DFT results

1. Ca₂MgO₃ (P3̄m1): SevenNet-0 (machine-learned potential) (remark: without LO-TO splitting) top optical phonon 520 cm-1
2. Sn₂Ge₂S₂TeSe (Pm): DD-r²SCANH theoretical smallest direct gap 1.499 eV
3. CoNiAu₂Sn₈ (I4/mmm): DFT-LDA theoretical band gap 0.0 eV
4. PdAu₃N (Pm3̄m): SevenNet-l3i5 (machine-learned potential) shear modulus (Hill average) 25.02 GPa, Young's modulus (Hill average) 72.07 GPa, elastic constant C11 247.7 GPa, elastic constant C12 176.9 GPa, elastic constant C44 19.78 GPa, Poisson's ratio (Hill average) 0.440
5. Ca₂PdAuP₂ (Amm2): HSEsol (remark: doubtful) density of states within about 0.4 eV of the Fermi level 0.172 states/eV per atom
6. GdIr2Ga2 (I4/mmm), +1% uniaxial strain along [001]: PET-OMat-S (machine-learned potential) (remark: without LO-TO splitting) top optical phonon 256 cm-1
7. WZr₃Se₄Te₄ (P3m1): r²SCAN+rVV10 density of states within about 0.4 eV of the Fermi level 0.407 states/eV per atom
8. CaNi₂Si (R3̄m): rSCAN theoretical band gap 0.0 eV
9. Y₃Ir₂Au (P4/mmm): BLYP volume 22 Å³/atom
10. In₂Ga₂AlSb₅ (R3m): PET-OMAD-S (machine-learned potential) shear modulus (Hill average) 23.04 GPa, Young's modulus (Hill average) 58.71 GPa, elastic constant C11 77.50 GPa, elastic constant C12 26.57 GPa, elastic constant C13 23.87 GPa, elastic constant C33 87.01 GPa
11. CaPtAuIn (R3m): SevenNet-l3i5 (machine-learned potential) elastic constant C44 19.00 GPa, Poisson's ratio (Hill average) 0.364, longitudinal speed of sound in a polycrystal 3.083 km/s, transverse speed of sound in a polycrystal 1.425 km/s, elastic Debye temperature 168.3 K
12. barium yttrium oxide (Fd3̄m): GGA-PBEsol lowest optical phonon at the zone centre (negative if imaginary) 108.0 cm⁻¹, mean electronic relative permittivity 3.986, mean lattice thermal conductivity at 300 K 8.920 W/(m K), mean lattice thermal conductivity at 300 K with a single isotope of each element 8.938 W/(m K), long-wavelength refractive index (mean over directions) 1.996, birefringence (extraordinary less ordinary index) 0.000; vs experimental value: BaY2O4 (orthorhombic, Pnma): thermal conductivity = 3.1 W/(m K) (298 K)
13. Ti₆Ru₂Zn₃Cd (I4mm): MACE-MPA-0 (machine-learned potential) energy of formation -0.3 eV/atom
14. Pd₄CuAuSn₄ (C2/m): HSE06 hybrid DFT volume 19 Å³/atom
15. TeSeO₆ (R3̄): PET-MAD-S 1.6 (machine-learned potential) volume 10 Å³/atom
16. zinc blende mercury telluride, at 4 GPa: TM volume 32 Å³/atom; vs experimental value: HgTe (F-43m) at ambient pressure: volume = 33.70 Å³/atom (diffraction)
17. Zr₂MoCu (Fm3̄m): r2SCAN meta-GGA density 7.918 g/cm³, mean distance to the nearest neighbour 2.856 Å, lattice constant a 6.595 Å, mean distance from the Cu site to its 8 nearest neighbours 2.856 Å
18. ScZnIn2 (P4/mmm): WC bulk modulus 79 GPa
19. GeSi₅ (P3m1): LDA+SOC theoretical smallest direct gap 1.283 eV
20. MoAlB₄ (P6/mmm), -2.4% uniaxial strain along [1-100]: PBEsol+DMFT largest lasting moment of a d shell in the paramagnet 0.129 μB, largest instantaneous moment of a d shell 1.709 μB, mass enhancement of the quasiparticles 1.079
21. InIBr2 (Cm): rVV10 shear modulus (Hill average) 7.74 GPa, Young's modulus (Hill average) 19.76 GPa, highest zone-centre vibration of the computed cell 177.2 cm⁻¹, Poisson's ratio (Hill average) 0.276
22. In₃GaP₃As (Amm2): HSE06 hybrid DFT lattice constant a 4.135 Å, lattice constant b 8.256 Å, lattice constant c 11.71 Å, density 4.835 g/cm³, mean distance to the nearest neighbour 2.475 Å, shortest distance from Ga to its first shell of neighbours 2.399 Å
23. YTl2BiSe3S (Pm): r2SCAN meta-GGA mean electronic relative permittivity 10.27, long-wavelength refractive index (mean over directions) 3.204
24. ordered MgSe₀.₅Te₀.₅ (P4/mmm): N12 (remark: doubtful) static permittivity 40